Calculated properties

With HSE06@PBE, we obtain for Al4Te2SeS (P3m1) (-1% uniaxial strain along [1-100]) a theoretical E_g^dir of 2.119 eV.
Calculations on GeSiO4 (Cmmm) (-0.75% uniaxial strain along [100]) with rigid-ion Morse (force field) yield an E_strain of 0.549 meV/atom and a uniaxial stress (+ tensile, − compressive) of -2.682 GPa.
Calculations on CrCuAs (P-62m) with PBE (remark: not the ground state) yield a volume of 15.2 Å³ per atom.
Calculations on a sheet of ZrVSb2Cl2 with LDA yield a ΔH_f of -0.78 eV atom⁻¹.
Calculations on MnNiB2P2 (Pm) (+2.4% biaxial strain in the (010) plane) with PBEsol yield a lattice parameter a of 4.597 Å, a length of lattice vector b of 2.940 Å, a c of 5.090 Å, a mass per unit volume of 5.034 g/cm3, a mean NN distance of 2.026 Å and a minimum first-shell distance around P of 1.974 Å.
With PBE, we obtain for ε-Ag2V4O11 (C2/m) (-1.5% uniaxial strain along [001]) (remark: doubtful) an effective mass of electrons of 1.38 m_0.
With PBEsol, we obtain for GaSr2VO6 (P4/mmm) a near-Fermi-level density of states (DOS, window half-width ≈ 0.2 eV) of 0.089 states/eV per atom.
Calculations on rock-salt AgBr (Fm-3m) (started as P21/m) with GFN1-xTB (tight binding) yield a B_0 of 55 GPa. Experimentally, it has a bulk modulus of 37.77 GPa (isothermal).
Calculations on SnPtS2Se2 (Pm) (+3% biaxial strain in the (001) plane) with PET-OMAD-S+D3(BJ) (machine-learned potential) yield an E_strain of 15.61 meV/atom and a mean in-plane normal stress in the tension-positive convention of 4.270 GPa.
With r2SCAN, we obtain for Co (Fm-3m) a volume of 10.8 Å³ per atom. In experiments on it, the volume is 11.13 Å³/atom (291 K, diffraction).
Calculations on SbTaS4 (Cm) (at 1.5 GPa) with LDA yield a volume of 19.9 Å³ per atom.
Calculations on IrSn2 (Fm-3m) (at 2 GPa) with PBEsol yield a lattice parameter a of 6.306 Å, a mass per unit volume of 11.38 g/cm3, a mean NN distance of 2.731 Å, a minimum first-shell distance around Ir of 2.731 Å, a longest center-to-vertex distance in the Ir coordination polyhedron of 2.731 Å and a (V − V_0)/V_0 of -1.459 %. In the lab, IrSn2 (cF12, Fm-3m) at ambient pressure shows a = 6.34 Å.
With LDA, we obtain for SnSi7C8 (P3m1) (+2.25% shear strain between [11-20] and [0001]) an effective mass of electrons of 0.40 m_0.
With PBE, we obtain for Ge a mass per unit volume of 5.053 g/cm3, a mean NN distance of 2.494 Å, a lattice parameter a of 5.758 Å and a ⟨d_NN⟩ (Ge site, 4-fold coordination) of 2.494 Å. When it is measured, the density is 5.323 g/cm³ (diamond cubic, 293 K) and a = 5.65 Å (single crystal, 300 K).
With PBEsol, we obtain for Mo3CrCN3 (Pm) (at 1.5 GPa) a volume of 9.4 Å³ per atom.
With PBE+D3(BJ), we obtain for Se (P3121) (+2% biaxial strain in the (0001) plane, other dimensions held) an E_strain of 2.245 meV/atom and a mean in-plane normal stress in the tension-positive convention of 0.784 GPa.
With PBE, we obtain for SnGeS2 (P4/mmm) a ΔH_f of -0.27 eV atom⁻¹.
Calculations on Hg2SeTe (P-4m2) (on the lattice of Cd2SeTe) with HSEsol yield a theoretical band gap of 0.00 eV.
With PBEsol, we obtain for SnCd2Se2Te (P3m1) (at 4.5 GPa) a (V − V_0)/V_0 of -6.146 %.
Calculations on a sheet of PbBi2Se4 with r2SCAN yield a theoretical E_g^dir of 1.427 eV.
Calculations on GeSi5N8 (R-3m) (+2.4% biaxial strain in the (0001) plane, other dimensions held) with HSE06@PBE yield a theoretical band gap of 3.23 eV.
With PBEsol, we obtain for Nb2Ru4CuAl3 (Amm2) a near-Fermi-level density of states (DOS, window half-width ≈ 0.2 eV) of 0.529 states/eV per atom.
With revPBE, we obtain for GeSi2C2Sn (P3m1) a near-Fermi-level density of states (DOS, window half-width ≈ 0.2 eV) of 0.302 states/eV per atom.
With HSE06, we obtain for Hf3TiS8 (P2/m) (+1.5% biaxial strain in the (001) plane) a theoretical band gap of 1.14 eV.